L12 TmIn₃ by LDA → volume 22.4 Å³/atom; vs measured: volume = 23.53 Å³/atom (diffraction)
TaCl3 (C2/m) by r²SCAN0 → calculated band gap 2.31 eV